DFT results

CsF<sub>6</sub>HfTl (P3m1, no. 156) | DFT (PBEsol) | volume per atom 18.2 Å³/atom
ordered GaSe<sub>0.5</sub>S<sub>0.5</sub> (P6<sub>3</sub>mc, no. 186), under uniaxial strain of +2% in the [1-100] direction, other dimensions fixed | mBJ | conduction-band effective mass 0.54 m₀
O<sub>5</sub>VW (Pmn2<sub>1</sub>, no. 31), -1.2% isotropic strain within the (001) plane | LAK | maximum spin magnetic moment on a single atom 0.931 μB
Cu<sub>2</sub>GaInO<sub>4</sub> (P-3m1, no. 164) | DFT (PBEsol) (remark: without LO-TO splitting) | highest-frequency Γ mode without LO–TO splitting 723 cm-1
anatase HfO<sub>2</sub> | mBJ | theoretical minimum direct band gap 6.236 eV [measured: HfO2 (phase not stated): smallest direct gap 5.9 eV]
N<sub>7</sub>Sc<sub>5</sub>Y<sub>2</sub> (R-3m, no. 166), -0.75% isotropic strain within the (0001) plane | DFT (PBEsol) | volume per atom 11.9 Å³/atom
CGeSnZr (Pmm2, no. 25) | DFT (PBEsol) | N(E) within ~0.2 eV of E<sub>F</sub> 0.461 states/eV per atom | mean Fermi velocity ⟨v<sub>F</sub>⟩ 4.582 10⁵ m/s
ilmenite-type LiNbO<sub>3</sub> (R-3, no. 148) | DFT (PBEsol) | ρ<sub>calc</sub> 4.456 g/cc | average nearest-neighbour interatomic distance 1.936 Å | cell length a 5.193 Å | lattice parameter c 14.16 Å | average nearest-neighbor distance at the 6-coordinate Nb site 2.002 Å [measured: a = 5.212, c = 14.356 Å (powder, Powder X-ray Rietveld refinement); LiNbO3 (R3c): density 4.64 g/cm³ (298 K)]
ordered Sc<sub>0.75</sub>Al<sub>0.25</sub>N (Cmmm, no. 65), under uniaxial strain of +2% in the [001] direction | CHGNet 0.3.0 (machine-learned potential) (remark: without LO-TO splitting) | highest-frequency Γ mode without LO–TO splitting 630 cm-1
BeCd<sub>3</sub>Hg<sub>3</sub>S<sub>7</sub> (R3m, no. 160) | DFT-LDA | theoretical energy band gap 0.16 eV
GeSb<sub>2</sub>Te<sub>4</sub> (I-4m2, no. 119) | LAK | volume per atom 33.9 Å³/atom
F<sub>4</sub>K<sub>2</sub>Pd (I4/mmm, no. 139), -2% isotropic strain within the (001) plane | PET-OMat-S (machine-learned potential) | volume per atom 17.3 Å³/atom
Br<sub>2</sub>Pb (Cmce, no. 64) | optB86b-vdW | volume per atom 35.6 Å³/atom [measured: Br2Pb (Pnma): volume 30.32 Å³/atom (diffraction)]
AlO<sub>4</sub>Ta (Cmmm, no. 65) | DFT (PBEsol) | volume per atom 10.3 Å³/atom [measured: AlO4Ta (C2/m): volume 11.73 Å³/atom (diffraction)]
H2CdTiO4 (Pm) | MACE-MPA-0 (machine-learned potential) | G<sub>VRH</sub> 48.09 GPa | Young's modulus (Voigt–Reuss–Hill average) 123.2 GPa | Poisson's ratio (Hill) 0.281 | polycrystalline longitudinal elastic wave velocity v<sub>l</sub> 5.792 km/s | shear sound speed (polycrystalline) 3.198 km/s | θ<sub>D</sub>^el 492.6 K
CuGaCr2Se6 (R3), +1% uniaxial strain along [0001], other dimensions held | DFT (PBEsol) | average nearest-neighbour interatomic distance 2.408 Å | shortest Cr–neighbor distance in the first coordination shell 2.426 Å | distance from Cr to its farthest first-shell neighbor 2.518 Å
Mo<sub>3</sub>W<sub>4</sub> (I4mm, no. 107) | r2SCAN meta-GGA (remark: doubtful: it includes the strain energy of another functional's geometry) | formation energy 0.39 eV atom⁻¹
K2CoF4 (Fmmm) | PBE+U | magnetic moment 0.00 μB/atom
F<sub>3</sub>KLi<sub>2</sub> (Immm, no. 71), P = 4.5 GPa | PBE+D4 (remark: doubtful) | harmonic average of the effective mass of holes over crystal directions 3.069 m₀
Bi<sub>3</sub>Ga<sub>2</sub>In (P3m1, no. 156), P = 1.5 GPa | PET-OMAD-S (machine-learned potential) | volume per atom 32.5 Å³/atom
Mg5S3Se2 (R3m) | MACE-MPA-0 (machine-learned potential) | bulk modulus B<sub>0</sub> 52 GPa
Mo2SSe3 (P-6m2) | PET-MAD-S 1.6+D3(BJ) (machine-learned potential) | volume per atom 19.9 Å³/atom
ordered Sn<sub>0.5</sub>Ge<sub>0.25</sub>Si<sub>0.25</sub> (C222, no. 21) | PET-MAD-S 1.6 (machine-learned potential) (remark: without LO-TO splitting) | highest-frequency Γ mode without LO–TO splitting 233 cm-1
Mn<sub>5</sub>Pt<sub>2</sub>Re (P4/mmm, no. 123), +1.5% isotropic strain within the (001) plane | DFT (PBE) | (001) out-of-plane strain -0.908 %